[DFT (PBEsol)] WAs2 (tungsten diarsenide) (I4/mmm) (remark: doubtful: the cell is unstable against strain in DFT): elastic stiffness constant C11 = 176.3 GPa, elastic stiffness constant C12 = 76.73 GPa, elastic stiffness constant C13 = 67.60 GPa, elastic stiffness constant C33 = 69.01 GPa, elastic stiffness constant C44 = -18.17 GPa
[DFT (PBEsol)] AlCuPt2 (I-4m2), lattice parameters set to Ag2CuAl values: ⟨d_NN⟩ = 2.725 Å, average distance from the Pt site to its 12 nearest neighbors = 2.757 Å
[DFT (PBEsol)] Sn2S3Se (Ima2): calculated bandgap = 0.67 eV
[DFT (PBE)] SnSi4C5 (R3m): conduction-band effective mass = 0.39 mₑ
[DFT (PBE)] WCrCN (R3m): magnetization M = 0.25 μB per atom
[DFT-LDA] TiSi (titanium monosilicide) (Cmmm), uniaxial strain ∥ [001]: -2%: N(E) within ~0.2 eV of E_F = 0.536 states/eV per atom, E(ε) − E(0) = 3.690 meV/atom, uniaxial tensile stress (negative in compression) = -4.092 GPa
[PET-OMAD-S (machine-learned potential)] ReWO6 (P4/mbm): VRH shear modulus G = 122.4 GPa, polycrystalline Young's modulus (Hill) = 295.3 GPa, elastic stiffness constant C11 = 274.4 GPa, elastic stiffness constant C12 = 132.2 GPa, elastic stiffness constant C13 = 25.15 GPa, elastic stiffness constant C33 = 634.7 GPa
[DFT (PBEsol)] VAlS4 (Cmmm) (remark: doubtful): N(E) within ~0.2 eV of E_F = 0.377 states/eV per atom
[HSE06@PBE] GeSi7 (I-42m): calculated minimum direct energy gap = 1.222 eV
[DFT (PBEsol)] Al3AuGd (I4mm) (remark: doubtful): N(E) within ~0.2 eV of E_F = 0.285 states/eV per atom, degree of spin polarisation around E_F = -19.25 %
[GW (G₀W₀@PBE)] tetragonal barium titanium oxide (P4mm), under biaxial strain of +2% in the (001) plane: calculated bandgap = 3.16 eV; vs observed: unstrained BaTiO3 (tetragonal, P4mm): band gap = 3.3 eV
[PBE+U] Ti7FeK3O17 (Cm): unit-cell parameter a = 15.88 Å, unit cell dimension b = 3.840 Å, c lattice constant = 12.17 Å, β (conventional cell) = 95.80 °
[PET-OMat-S (machine-learned potential)] NiAs-type chromium monotelluride, +5.4% shear deformation between [1-100] and [0001]: E(ε) − E(0) = 5.591 meV/atom, stress in shear = 1.431 GPa
[DFT (PBE)] Cu2ZnSnS4 (copper zinc tin sulfide) (I-42m), +1.6% biaxial (001) strain at constant perpendicular cell length: ⟨d_NN⟩ = 2.372 Å, shortest Zn–neighbor distance in the first coordination shell = 2.403 Å, longest Zn bond length in the first coordination shell = 2.403 Å
[DFT-LDA] Sn2Cu5Ag (Pm), +1.5% strain along the [100] axis, no transverse cell relaxation: ⟨d_NN⟩ = 2.602 Å, shortest Ag–neighbor distance in the first coordination shell = 2.627 Å, longest Ag bond length in the first coordination shell = 2.983 Å
[PET-OMat-S (machine-learned potential)] AlGa2Sb3 (Cm): energy relative to the ordered Imm2 structure = -0.271 meV/atom
[DFT (PBEsol)] ZnMg2O3 (I4/mmm), uniaxial strain ∥ [100]: +0.8%: volume = 9.5 Å3/atom
[GFN1-xTB (tight binding)] Ni3PtSi4 (Pm) (remark: doubtful: it relaxed to a cell whose proportions differ from the given one's by over 8%): volume = 14.5 Å3/atom
[PBE+D3(BJ)] 3R-tungsten disulphide, under biaxial strain of -2.25% in the (0001) plane (remark: without LO-TO splitting): ω_max(Γ) = 441 cm⁻¹; vs observed: unstrained WS2 (P63/mmc): highest zone-centre phonon = 438.3 cm⁻¹ (powder, 300 K, infrared reflectance)
[DFT (PBE)] RuCo2NiSi8 (P2/m), -1.2% biaxial strain in the (100) plane: longest Co bond length in the first coordination shell = 2.336 Å, strain perpendicular to the (100) plane = 1.385 %
[PET-OMat-S (machine-learned potential)] Ga2CuLiS4 (Aem2): formation energy = -0.77 eV per atom
[BLYP+D3] KGe3P3 (Pmc21), -1.2% biaxial strain in the (001) plane: calculated minimum direct energy gap = 1.518 eV
[DFT (PBE)] NiV3P2 (Pm): maximum local spin moment = 0.000 Bohr magnetons
[PET-OMat-S+D3(BJ) (machine-learned potential)] CuPt-ordered GaInP2, pressurized to 1.5 GPa: lowest optical phonon frequency at Γ (imaginary shown as negative) = 50.55 cm⁻¹